{"compound": "theta-Al2O3", "system": "+1% (001) biaxial strain", "method": "DFT-PBE", "lattice constant a [Å]": 12.05, "lattice parameter b [Å]": 2.969, "lattice parameter c [Å]": 5.645, "theoretical density [g cm⁻³]": 3.459, "average distance from each atom to its closest neighbor [Å]": 1.807, "shortest Al nearest-neighbour distance [Å]": 1.771, "expt.": "Al2O3 (C2/m): a = 11.795, b = 2.91, c = 5.621 Å (powder, diffraction structure refinement, on the paper's own axes); unstrained Al2O3 (θ, C2/m): density 3.56 g/cm³ (293 K)"}
{"compound": "trigonal WMoSe3Te", "space_group": "P3m1", "method": "r²SCAN+D3(BJ)", "lattice constant a [Å]": 3.357, "lattice parameter c [Å]": 26.64, "theoretical density [g cm⁻³]": 8.233, "average distance from each atom to its closest neighbor [Å]": 2.564, "shortest Mo nearest-neighbour distance [Å]": 2.529, "maximum first-shell bond length around molybdenum [Å]": 2.698}
{"compound": "B20 MnSi", "space_group": "P213", "method": "DFT-PBEsol", "lattice constant a [Å]": 4.485, "theoretical density [g cm⁻³]": 6.112, "average distance from each atom to its closest neighbor [Å]": 2.268, "expt.": "a = 4.55 Å (FeSi type (B20)), density 5.9 g/cm³ (cubic)"}
{"compound": "hexagonal WMoN2", "space_group": "P63/mmc", "system": "-1.5% axial strain in the [0001] direction", "method": "DFT-PBEsol", "lattice constant a [Å]": 2.843, "lattice parameter c [Å]": 11.26, "theoretical density [g cm⁻³]": 12.97, "average distance from each atom to its closest neighbor [Å]": 2.152, "shortest W nearest-neighbour distance [Å]": 2.183, "maximum first-shell bond length around tungsten [Å]": 2.183}